Au2NaRb3Sb2 in Pm was studied in r2SCAN+rVV10, where its computed direct band gap with SOC equals 1.03 eV.

AuRbSiS3 in C2/m was studied in r2SCAN+rVV10, where its computed direct band gap with SOC equals 2.33 eV.

Within r²SCAN, OsCa2H6 in Fm-3m is found to have a computed direct band gap with SOC of 2.94 eV.

Sn2SrS3 in P21/c was studied in r2SCAN+rVV10, where its computed direct band gap with SOC equals 1.23 eV.

Within r²SCAN, TaLaN2S in P4mm is found to have a computed direct band gap with SOC of 1.06 eV.

ThBa2Li2S5 in C2/m was studied in r2SCAN+rVV10, where its computed direct band gap with SOC equals 2.40 eV.

CsAcF4 in P4/mmm was studied in r²SCAN, where its computed direct band gap with SOC equals 6.78 eV.

Within r2SCAN+rVV10, NaAg2I3 in Cc is found to have a computed direct band gap with SOC of 2.19 eV.

Within r2SCAN+rVV10, Na2SnAs2Se6 in P-3 is found to have a computed direct band gap with SOC of 1.14 eV.

Y3PoI7 in P3m1 was studied in r2SCAN+rVV10, where its computed direct band gap with SOC equals 1.93 eV.

Within r²SCAN, UCeTl2O6 in Fm-3m is found to have a computed direct band gap with SOC of 1.39 eV.

SrAl2Po4 in Cccm was studied in r2SCAN+rVV10, where its computed direct band gap with SOC equals 1.22 eV.

Within r2SCAN+rVV10, IrLiCs2Br6 in P-3m1 is found to have a computed direct band gap with SOC of 1.83 eV.

Within r²SCAN, rhombohedral Sn2K2O3 is found to have a computed direct band gap with SOC of 1.25 eV.

Within r2SCAN+rVV10, AgAc2TlS4 in Cmcm is found to have a computed direct band gap with SOC of 2.19 eV.

Within r²SCAN, U3PbRb2O12 in R-3m is found to have a computed direct band gap with SOC of 1.75 eV.

Within r2SCAN+rVV10, Li4I2BrCl in Pmn21 is found to have a computed direct band gap with SOC of 4.77 eV.

Cs2Ba2USe6 in C2/m was studied in r2SCAN+rVV10, where its computed direct band gap with SOC equals 0.82 eV.

C14H14CuIN2O2 in Pc was studied in r2SCAN+rVV10, where its computed direct band gap with SOC equals 0.89 eV.

AuScSnS3 in Cmcm was studied in r²SCAN, where its computed direct band gap with SOC equals 1.17 eV.

Ca3SbTe in Cmce was studied in r2SCAN+rVV10, where its computed direct band gap with SOC equals 0.55 eV.

Within r2SCAN+rVV10, Hg3K2Ge2Te8 in C2 is found to have a computed direct band gap with SOC of 0.65 eV.

RaAl2O7B2 in R32 was studied in r²SCAN, where its computed direct band gap with SOC equals 4.92 eV.

SrRbI2Br in P4/mmm was studied in r2SCAN+rVV10, where its computed direct band gap with SOC equals 3.98 eV.

CdTlKCl4 in P21/m was studied in r2SCAN+rVV10, where its computed direct band gap with SOC equals 4.18 eV.

InBi2Na3S6 in C2/m was studied in r²SCAN, where its computed direct band gap with SOC equals 1.79 eV.

Experiment gives CuLaOTe (P4/nmm) a band gap of 2.4 eV (powder, optical measurement). Within r²SCAN, CuLaOTe in P4/nmm is found to have a computed direct band gap with SOC of 1.32 eV.

Within r2SCAN+rVV10, TlNa2K3Br6 in C2/m is found to have a computed direct band gap with SOC of 3.83 eV.

roterbärite (PdCuBiSe3) was studied in r²SCAN, where its computed direct band gap with SOC equals 0.40 eV.

Within r²SCAN, Nb3Ra2CsO10 in P4/mmm is found to have a computed direct band gap with SOC of 2.13 eV.

Within r2SCAN+rVV10, TlAuZrTe3 in P21/m is found to have a computed direct band gap with SOC of 0.35 eV.

Within r2SCAN+rVV10, KPbBr3 in R3c is found to have a computed direct band gap with SOC of 1.83 eV.